Crystal & Space group & Case & experiment & Functional & Remark & Result \\
\hline
WMoS4 & Pmmn & - & - & r2SCAN+D3(BJ) & - & cell volume per atom 17.9 A^3/atom \\
GaAlS$_3$ & Cmc2$_1$ & - & - & PET-OMAD-S+D3(BJ) (machine-learned potential) & without LO-TO splitting & highest-frequency Γ mode without LO–TO splitting 428 1/cm \\
BaLaFe$_2$O$_5$ & P4/mmm & - & - & SevenNet-0 (machine-learned potential) & - & single-crystal elastic constant C44 31.09 GPa; Poisson's ratio (Voigt–Reuss–Hill average) 0.340; speed of sound (longitudinal, polycrystalline) 5.177 km/s; polycrystalline shear wave velocity 2.546 km/s; Debye characteristic temperature from elastic data 351.5 K \\
PtAu$_3$Pd$_3$Al & C2/c & - & - & EAM (force field) & - & Voigt–Reuss–Hill shear modulus 39.11 GPa; VRH Young's modulus 108.1 GPa; Poisson's ratio (Voigt–Reuss–Hill average) 0.382; speed of sound (longitudinal, polycrystalline) 3.701 km/s; polycrystalline shear wave velocity 1.617 km/s; Debye characteristic temperature from elastic data 217.1 K \\
GeBi$_2$Sb$_2$Te$_7$ & P$\bar{3}$m1 & - & - & DFT-LDA & - & cell volume per atom 31.0 A^3/atom \\
CsCl-type CsBr & Pm-3m & -1.6% biaxial strain in the (110) plane & unstrained CsBr (Pm-3m): band gap 7.3 eV & HSE06 hybrid DFT & - & theoretical smallest direct gap 5.556 eV; strain energy E$_s$ 1.798 meV per atom; mean biaxial stress (tension positive) -0.444 GPa \\
graţianite (MnBi$_2$S$_4$) & - & spins ferromagnetic & - & r2SCAN meta-GGA & - & directional harmonic mean hole mass ⟨1/m$_h$*⟩⁻¹ 0.579 m0; maximum local spin moment 4.420 Bohr magnetons \\
NiCdF6 & R-3 & +2% uniaxial strain along [0001], other dimensions held & - & DFT (PBEsol) & doubtful: two programs disagree under PBEsol & average electron effective mass 3.62 m0 \\